PBEsol run on indium aluminum nitride In4AlN5 (#44), ε_[010] = -1.2%, uniaxial finished: cell volume per atom = 14 Å3/atom
r2SCAN run on barium scandium oxide Ba2Sc2O5 (#12) finished: cell volume per atom = 17 Å3/atom
PBEsol run on KIn3Br4 (Cmmm) finished: cell volume per atom = 35 Å3/atom
PBEsol run on BaPdGeSi2 (#107) finished: cell volume per atom = 20 Å3/atom
r2SCAN run on MgRh5 intermetallic (#155), pressure: 12 GPa finished: cell volume per atom = 13 Å3/atom
r2SCAN run on potassium rubidium palladium hydride KRb3Pd2H4 (#38) finished: cell volume per atom = 23 Å3/atom
MS2 run on barium strontium lead telluride Ba2SrPbTe4 (#10) finished: cell volume per atom = 40 Å3/atom
r2SCAN+D3(BJ) run on tetradymite-type Sb2SeTe2 (#166) finished: cell volume per atom = 31 Å3/atom; vs measured: volume 30.32 Å³/atom (302 K, diffraction)
r2SCAN run on lead oxide Pb2O3 (#14), pressure: 4 GPa finished: cell volume per atom = 15 Å3/atom; vs measured: Pb2O3 (P21/c) at ambient pressure: volume 15.28 Å³/atom (diffraction)
r2SCAN run on LaWN2 (P4/mmm) finished: cell volume per atom = 14 Å3/atom
PBEsol run on Ba2NaIn intermetallic (#225) finished: cell volume per atom = 39 Å3/atom
PBEsol run on AlB3Sb2As2 (#8) finished: cell volume per atom = 18 Å3/atom